Calculated properties

When LaAlO$_3$ (lanthanum aluminate) [No. 74] is calculated with PBEsol, the lattice constant a is 5.339 Å, the lattice constant b is 7.539 Å and the lattice constant c is 5.362 Å. When a (110) film of Cs (about 8 Å thick) is calculated with PBEsol, the lattice constant a is 5.371 Å, the lattice constant b is 7.596 Å, the mean distance to the nearest neighbour is 5.365 Å and the height between the outermost atoms is 5.363 Å. We ran r²SCAN on Ag4Al [R-3m] and found that its lattice constant a is 2.910 Å and its lattice constant c is 34.60 Å. When B8 aluminum arsenide is calculated with r²SCAN, the lattice constant a is 3.751 Å and the lattice constant c is 5.934 Å. When Sb substituting for Ge (site 6 of 7) in Ge7Sn [P3m1] (1 in 28) is calculated with LDA, the lattice constant a is 4.088 Å, the lattice constant c is 13.32 Å, the mean distance from the doped site to its 4 nearest neighbours is 2.644 Å and the change in volume per atom is 1.932 %. When nitrogen at the carbon position (site 3 of 6) in TiSiC$_2$ [No. 156] (16.7% N-doped) is calculated with PBEsol, the lattice constant a is 3.151 Å, the lattice constant c is 15.92 Å, the mean distance from the doped site to its 4 nearest neighbours is 1.937 Å and the change in volume per atom is -1.393 %. We ran r²SCAN on P substituting for Ge in Si2CGe [P3m1] (1 in 9) and found that its lattice constant a is 3.449 Å, its lattice constant c is 5.864 Å, its mean distance from the doped site to its 4 nearest neighbours is 2.246 Å and its change in volume per atom is -0.637 %. We ran r²SCAN on zinc-blende boron nitride and found that its lattice constant a is 3.610 Å, its density is 3.505 g/cm³, its mean distance to the nearest neighbour is 1.563 Å and its shortest distance between two atoms is 1.563 Å. In the lab, it shows a = 3.615 Å (zinc blende, high-pressure form) and a density of 3.49 g/cm³ (zincblende, ceramic, sintered compact). When Ba$_2$CaMoO$_6$ [No. 87] is calculated with r²SCAN, the lattice constant a is 5.917 Å and the lattice constant c is 8.429 Å. As measured, it has a = 5.901, c = 8.393 Å (tetragonal tilted double perovskite (a0a0c-), 10 K, TOF neutron powder diffraction). We ran PBE on geikielite (MgTiO3) [R-3] and found that its lattice constant a is 5.096 Å, its lattice constant c is 14.02 Å, its density is 3.797 g/cm³, its mean distance to the nearest neighbour is 1.913 Å and its mean distance from Mg to its 6 nearest neighbours is 2.120 Å. Experiment gives it a = 5.07, c = 13.95 Å (geikielite) and a density of 3.896 g/cm³ (geikielite, ilmenite type, 299 K, X-ray diffraction). When niobium at the tantalum position in TaWSSe$_3$ [No. 156] (substitution level 1/4) is calculated with PBE+D3(BJ), the lattice constant a is 3.322 Å, the lattice constant c is 12.51 Å, the mean distance from the doped site to its 6 nearest neighbours is 2.525 Å and the change in volume per atom is -0.086 %. When AuAg [Pmmn] is calculated with PBEsol, the lattice constant a is 2.859 Å, the lattice constant b is 4.082 Å, the lattice constant c is 5.751 Å, the density is 15.08 g/cm³, the mean distance to the nearest neighbour is 2.859 Å and the shortest distance between two atoms is 2.859 Å. We ran PBE on nitrogen at the oxygen position (site 4 of 5) in AlPb$_2$NbO$_6$ [No. 25] (16.7% N-doped) and found that its lattice constant a is 4.024 Å, its lattice constant b is 7.873 Å, its lattice constant c is 4.015 Å, its mean distance from the doped site to its 2 nearest neighbours is 2.012 Å and its change in volume per atom is 0.665 %. When lithium at the gold position (next to 8 Cu and 4 Pd) in PdAu$_2$Cu$_5$ [No. 123] (substitution level 1/8) is calculated with PBE, the lattice constant a is 3.861 Å, the lattice constant c is 7.403 Å, the mean distance from the doped site to its 12 nearest neighbours is 2.669 Å and the change in volume per atom is -1.088 %. When Ca2Pt3O8 [R-3m] is calculated with PBE, the lattice constant a is 6.293 Å and the lattice constant c is 15.44 Å. As measured, it has a = 6.196, c = 15.404 Å (diffraction). We ran PBE on boron at the silicon position in SnSiGe$_2$ [No. 160] (14.3% B-doped) and found that its lattice constant a is 4.104 Å, its lattice constant c is 20.53 Å, its mean distance from the doped site to its 4 nearest neighbours is 2.190 Å and its change in volume per atom is -3.290 %. We ran PBEsol on mercury at the indium position (3-fold site) in In$_2$NAs [No. 160] (substitution level 1/14) and found that its lattice constant a is 3.844 Å, its lattice constant c is 19.89 Å, its mean distance from the doped site to its 3 nearest neighbours is 2.445 Å and its change in volume per atom is -0.132 %. We ran PBE on zinc at the nickel position in NiSi (nickel monosilicide) [No. 59] (12.5% Zn doping, +0.75% biaxial strain in the (001) plane) and found that its lattice constant a is 3.055 Å, its lattice constant b is 3.296 Å, its lattice constant c is 4.762 Å, its mean distance from the doped site to its 10 nearest neighbours is 2.555 Å and its change in volume per atom is 1.326 %. We ran PBE on SnPbGe$_2$ [No. 115] and found that its lattice constant a is 4.478 Å and its lattice constant c is 6.341 Å. When a nanosheet of GeSb$_2$Se$_4$ is calculated with rev-vdW-DF2, the lattice constant a is 3.988 Å and the height between the outermost atoms is 10.52 Å. We ran LDA on IrPtGe$_2$ [No. 31] and found that its lattice constant a is 3.646 Å, its lattice constant b is 5.487 Å, its lattice constant c is 6.144 Å, its density is 14.39 g/cm³, its mean distance to the nearest neighbour is 2.450 Å and its shortest distance between two atoms is 2.436 Å. We ran PBE+D3(BJ) on ZrSeTe [No. 156] and found that its lattice constant a is 3.801 Å, its lattice constant c is 6.347 Å, its density is 6.228 g/cm³, its mean distance to the nearest neighbour is 2.749 Å and its mean spacing of the layers is 6.347 Å. We ran PBE on La$_2$TiBiO$_6$ [No. 146] and found that its lattice constant a is 5.967 Å and its lattice constant c is 16.01 Å. We ran PBE on TaMo [No. 65] and found that its lattice constant a is 3.235 Å, its lattice constant b is 4.657 Å and its lattice constant c is 4.476 Å.